Calculated properties

1. AsB4PSb2 (I-42m): PET-OMat-S+D3(BJ) (machine-learned potential) modulus of rigidity (Hill average) 99.53 GPa, modulus of elasticity (Hill average) 233.6 GPa, elastic tensor component C11 221.5 GPa, elastic tensor component C12 63.70 GPa, elastic tensor component C13 69.49 GPa, elastic tensor component C33 224.4 GPa
2. hcp Mg (P6_3/mmc): PBEsol (remark: without LO-TO splitting) highest phonon wavenumber at q = 0 (without LO–TO splitting) 260 1/cm [experiment: highest zone-centre phonon = 7.23 THz (hcp, 290 K, Γ3+ mode, from force-constant fit to measured phonon data)]
3. CaCN2 (R-3m), at 5 GPa: PET-OMAD-S (machine-learned potential) cell volume per atom 13.4 Å3/atom [experiment: CaCN2 (R-3m) at ambient pressure: volume = 14.54 Å³/atom (diffraction)]
4. Hf3MoN4 (P-6m2): PET-OMAD-S (machine-learned potential) (remark: without LO-TO splitting) highest phonon wavenumber at q = 0 (without LO–TO splitting) 618 1/cm